{"compound": "FeSi-type chromium monosilicide", "system": "uniaxial strain ε = -4.5% along [110]", "method": "LAK", "density of states within about 0.2 eV of the Fermi level [states/eV per atom]": 0.926}
{"compound": "Mo4AlGeC2", "space_group": "No. 187", "method": "optB88-vdW", "density of states within about 0.2 eV of the Fermi level [states/eV per atom]": 0.573}
{"compound": "PbSnSe3", "space_group": "No. 38", "method": "WC", "remark": "doubtful: the cells may differ in a second way, such as a distortion that only some of them made, so their differences needn't come from the stated change", "density of states within about 0.2 eV of the Fermi level [states/eV per atom]": 0.201}
{"compound": "C15 ZrCr2", "space_group": "Fd-3m", "system": "-1.5% biaxial strain in the (111) plane", "method": "LAK", "density of states within about 0.2 eV of the Fermi level [states/eV per atom]": 0.573}
{"compound": "VMo2", "space_group": "P-3m1", "method": "MS0", "density of states within about 0.2 eV of the Fermi level [states/eV per atom]": 0.547, "mean Fermi velocity [10⁵ m/s]": 6.434, "energy relative to the I4/mmm structure [meV/atom]": 18.71}
{"compound": "SrSc4Ga5", "space_group": "No. 123", "method": "AM05", "remark": "doubtful", "density of states within about 0.2 eV of the Fermi level [states/eV per atom]": 0.522}
{"compound": "Pd3Zn", "space_group": "No. 44", "method": "GGA-PBEsol", "density of states within about 0.2 eV of the Fermi level [states/eV per atom]": 0.540, "mean Fermi velocity [10⁵ m/s]": 5.153}
{"compound": "BaMg2LaNi", "space_group": "No. 123", "method": "BEEF-vdW", "density of states within about 0.2 eV of the Fermi level [states/eV per atom]": 0.628}
{"compound": "Fe5Co3NiPd", "space_group": "No. 8", "method": "GGA-PBEsol", "density of states within about 0.2 eV of the Fermi level [states/eV per atom]": 0.819, "spin polarisation near the Fermi level [%]": -62.36, "largest spin moment on one atom [μB]": 2.766}
{"compound": "L12 Fe3Ga", "system": "uniaxial strain ε = -0.75% along [111]", "method": "MN15-L", "density of states within about 0.2 eV of the Fermi level [states/eV per atom]": 0.598, "mean Fermi velocity [10⁵ m/s]": 3.594, "spin polarisation near the Fermi level [%]": -47.51, "largest spin moment on one atom [μB]": 2.728, "experimental value": "unstrained Fe3Ga (Fm-3m): ordered moment 1.7 μB (for Fe)"}
{"compound": "MgZr3Ir2NiIn2", "space_group": "Amm2", "method": "r²SCAN", "density of states within about 0.2 eV of the Fermi level [states/eV per atom]": 0.591}
{"compound": "Mo2IrAg2Pt3", "space_group": "No. 25", "system": "uniaxial strain ε = -3% along [001]", "method": "GGA-PBEsol", "density of states within about 0.2 eV of the Fermi level [states/eV per atom]": 0.881, "energy relative to the unstrained cell [meV/atom]": 11.64, "uniaxial stress, positive in tension [GPa]": -8.626}
{"compound": "scandium antimonide (ScSb)", "space_group": "No. 194", "system": "relaxed from the NiAs structure type", "method": "r2SCAN+D3(BJ)-ATM+SOC", "density of states within about 0.2 eV of the Fermi level [states/eV per atom]": 0.192, "mean Fermi velocity [10⁵ m/s]": 4.819, "energy relative to the rocksalt structure [meV/atom]": 7.03}
{"compound": "CuInGe2O6", "space_group": "R3", "method": "LDA", "density of states within about 0.2 eV of the Fermi level [states/eV per atom]": 0.444}
{"compound": "Ta4NbGa3", "space_group": "No. 139", "method": "LDA", "density of states within about 0.2 eV of the Fermi level [states/eV per atom]": 0.470}
{"compound": "In2Ga2PSb3", "space_group": "No. 99", "method": "HSE", "density of states within about 0.2 eV of the Fermi level [states/eV per atom]": 0.421}
{"compound": "CaLa2RhO6", "space_group": "No. 148", "system": "(0001)-plane biaxial strain: -2.25%, cell clamped out of plane", "method": "r²SCAN", "remark": "doubtful: the average over energy may be far from the value at the Fermi level itself, and can even change the other way", "density of states within about 0.2 eV of the Fermi level [states/eV per atom]": 0.476}
{"compound": "Cu2Sn", "space_group": "No. 194", "method": "LAK", "density of states within about 0.2 eV of the Fermi level [states/eV per atom]": 0.252}
{"compound": "BaLi2Pd", "space_group": "No. 63", "method": "GGA-PBEsol", "density of states within about 0.2 eV of the Fermi level [states/eV per atom]": 0.483}
{"compound": "LuScSi2", "space_group": "No. 38", "method": "GGA-PBEsol", "density of states within about 0.2 eV of the Fermi level [states/eV per atom]": 0.494, "mean Fermi velocity [10⁵ m/s]": 4.599, "shear modulus (Hill average) [GPa]": 72.12, "Young's modulus (Hill average) [GPa]": 176.2, "Poisson's ratio (Hill average)": 0.222, "longitudinal speed of sound in a polycrystal [km/s]": 5.707}
{"compound": "NbW4PtAl2", "space_group": "Pm", "method": "GGA-PBEsol", "density of states within about 0.2 eV of the Fermi level [states/eV per atom]": 0.574}
{"compound": "La3Au2", "space_group": "No. 139", "method": "r²SCAN", "density of states within about 0.2 eV of the Fermi level [states/eV per atom]": 0.901}
{"compound": "Sc2HfTiRu2Co2", "space_group": "No. 99", "method": "r²SCAN", "density of states within about 0.2 eV of the Fermi level [states/eV per atom]": 0.391, "spin polarisation near the Fermi level [%]": 39.02, "largest spin moment on one atom [μB]": 1.240}
{"compound": "Ir7In", "space_group": "Fm-3m", "method": "r²SCAN", "remark": "doubtful", "density of states within about 0.2 eV of the Fermi level [states/eV per atom]": 0.709}